{"compound": "PbZnS2", "space_group": "R-3m", "method": "PET-MAD-S 1.6 (machine-learned potential)", "shear modulus (VRH average) [GPa]": 22.52, "aggregate Young's modulus Y (VRH) [GPa]": 61.40, "elastic tensor component C11 [GPa]": 101.3, "elastic tensor component C12 [GPa]": 64.98, "elastic tensor component C13 [GPa]": 52.38, "elastic tensor component C33 [GPa]": 132.3}
{"compound": "Ag2InAlSe4", "space_group": "Aem2", "method": "MACE-MPA-0 (machine-learned potential)", "shear modulus (VRH average) [GPa]": 11.76, "aggregate Young's modulus Y (VRH) [GPa]": 32.31, "max. Γ phonon freq. (computed cell) [1/cm]": 366.6, "energy relative to the I-4 ordering [meV/atom]": 39.68, "Poisson's ratio νH in the Hill approximation": 0.373, "longitudinal wave speed cL in a polycrystal [km/s]": 3.376}
{"compound": "Ti3Cu", "space_group": "Pm-3n", "method": "EAM (force field)", "shear modulus (VRH average) [GPa]": 26.43, "aggregate Young's modulus Y (VRH) [GPa]": 72.61, "elastic tensor component C11 [GPa]": 210.5, "elastic tensor component C12 [GPa]": 38.65, "elastic tensor component C44 [GPa]": 8.55, "Poisson's ratio νH in the Hill approximation": 0.374}
{"compound": "NbWMoSi6", "space_group": "Fmm2", "method": "MACE-MPA-0 (machine-learned potential)", "shear modulus (VRH average) [GPa]": 172.7, "aggregate Young's modulus Y (VRH) [GPa]": 423.1}
{"compound": "LiMgPtSn", "space_group": "F-43m", "method": "PET-OMat-S (machine-learned potential)", "shear modulus (VRH average) [GPa]": 34.83, "aggregate Young's modulus Y (VRH) [GPa]": 91.77, "elastic tensor component C11 [GPa]": 100.9, "elastic tensor component C12 [GPa]": 75.05, "elastic tensor component C44 [GPa]": 65.89, "Poisson's ratio νH in the Hill approximation": 0.317}
{"compound": "wurtzite indium antimonide", "method": "AM05", "remark": "doubtful", "shear modulus (VRH average) [GPa]": 19.32, "aggregate Young's modulus Y (VRH) [GPa]": 50.14, "elastic tensor component C11 [GPa]": 69.01, "elastic tensor component C12 [GPa]": 33.12, "elastic tensor component C13 [GPa]": 21.64, "elastic tensor component C33 [GPa]": 81.64, "expt.": "InSb (F-43m): shear modulus 22.1 GPa (isotropic average of measured elastic constants); InSb (zincblende, F-43m): Young's modulus 61.9 GPa (isotropic polycrystal average)"}
{"compound": "Ru2PtNiSi4", "space_group": "Pm", "method": "MACE-MPA-0 (machine-learned potential)", "shear modulus (VRH average) [GPa]": 91.13, "aggregate Young's modulus Y (VRH) [GPa]": 235.4}
{"compound": "BaSrHf2O6", "space_group": "P4/mmm", "system": "at 3 GPa", "method": "PET-OMat-S (machine-learned potential)", "shear modulus (VRH average) [GPa]": 102.2, "aggregate Young's modulus Y (VRH) [GPa]": 256.1, "elastic tensor component C11 [GPa]": 347.0, "elastic tensor component C12 [GPa]": 87.63, "elastic tensor component C13 [GPa]": 84.78, "elastic tensor component C33 [GPa]": 347.5}
{"compound": "ZnGa2Se2Te2", "space_group": "C2", "method": "SevenNet-l3i5 (machine-learned potential)", "shear modulus (VRH average) [GPa]": 18.10, "aggregate Young's modulus Y (VRH) [GPa]": 45.68, "Poisson's ratio νH in the Hill approximation": 0.262, "longitudinal wave speed cL in a polycrystal [km/s]": 3.311, "polycrystalline transverse sound velocity [km/s]": 1.881, "Debye temperature ΘD from the average sound velocity [K]": 203.5}
{"compound": "VRu2TaO8", "space_group": "Cmm2", "method": "SevenNet-0 (machine-learned potential)", "shear modulus (VRH average) [GPa]": 61.33, "aggregate Young's modulus Y (VRH) [GPa]": 167.5, "Poisson's ratio νH in the Hill approximation": 0.365, "longitudinal wave speed cL in a polycrystal [km/s]": 6.439, "polycrystalline transverse sound velocity [km/s]": 2.965, "Debye temperature ΘD from the average sound velocity [K]": 445.2}
{"compound": "ScYAl2N4", "space_group": "P-42m", "method": "PET-OMAD-S+D3(BJ) (machine-learned potential)", "shear modulus (VRH average) [GPa]": 44.89, "aggregate Young's modulus Y (VRH) [GPa]": 123.3, "elastic tensor component C11 [GPa]": 226.4, "elastic tensor component C12 [GPa]": 148.5, "elastic tensor component C13 [GPa]": 129.5, "elastic tensor component C33 [GPa]": 204.4}
{"compound": "Ba2AgO6I", "space_group": "Fm-3m", "method": "MACE-MPA-0 (machine-learned potential)", "shear modulus (VRH average) [GPa]": 31.03, "aggregate Young's modulus Y (VRH) [GPa]": 80.59, "elastic tensor component C11 [GPa]": 105.8, "elastic tensor component C12 [GPa]": 47.13, "elastic tensor component C44 [GPa]": 32.20, "Poisson's ratio νH in the Hill approximation": 0.299}